Calculated properties

Calculations on Y$_{2}$InCu$_{3}$ (P4mm, No. 99) with HSE03+SOC yield a density of states within about 0.2 eV of the Fermi level of 0.554 states/eV per atom.

With r2SCAN meta-GGA, we obtain for PdMn$_{7}$ (Fm$\bar{3}$m, No. 225) a density of states within about 0.2 eV of the Fermi level of 0.869 states/eV per atom, a spin polarisation near the Fermi level of -61.71 % and a largest spin moment on one atom of 3.845 μB.

Calculations on MoFe2Rh (I4/mmm) with BEEF-vdW (remark: doubtful) yield a density of states within about 0.2 eV of the Fermi level of 1.067 states/eV per atom, a mean Fermi velocity of 3.123 10⁵ m/s, a spin polarisation near the Fermi level of -40.02 % and a largest spin moment on one atom of 2.175 μB.

With r2SCAN meta-GGA, we obtain for Ni3Sn (I4/mmm) (-1% biaxial strain in the (110) plane) a density of states within about 0.2 eV of the Fermi level of 0.603 states/eV per atom, a mean Fermi velocity of 4.213 10⁵ m/s, an energy relative to the unstrained cell of 2.150 meV/atom and a mean in-plane stress, positive in tension of -2.778 GPa.

With r2SCAN+rVV10, we obtain for CoAlGe (P4/nmm, No. 129) (+2% biaxial strain parallel to (110)) a density of states within about 0.2 eV of the Fermi level of 0.344 states/eV per atom, a spin polarisation near the Fermi level of 21.48 %, a largest spin moment on one atom of 0.664 μB, an energy relative to the unstrained cell of 10.09 meV/atom and a mean in-plane stress, positive in tension of 5.571 GPa.

Calculations on InMnO$_{3}$ (P6$_{3}$/mmc, No. 194) (at 3 GPa) with r2SCAN meta-GGA yield a density of states within about 0.2 eV of the Fermi level of 0.098 states/eV per atom, a spin polarisation near the Fermi level of 99.97 % and a largest spin moment on one atom of 3.448 μB. When InMnO3 (P63cm) is measured, the ordered moment is 3.25 μB (for Mn, at 1.5 K, by neutron diffraction, on a powder).

With HSE06 hybrid DFT, we obtain for WMnRuAl (F$\bar{4}$3m, No. 216) a density of states within about 0.2 eV of the Fermi level of 0.065 states/eV per atom, a shear modulus (Hill average) of 164.7 GPa, a Young's modulus (Hill average) of 412.2 GPa, an elastic constant C11 of 487.0 GPa, an elastic constant C12 of 171.4 GPa and an elastic constant C44 of 169.4 GPa.

With r2SCAN meta-GGA, we obtain for Mg$_{3}$Y (I4/mmm, No. 139) a density of states within about 0.2 eV of the Fermi level of 0.575 states/eV per atom.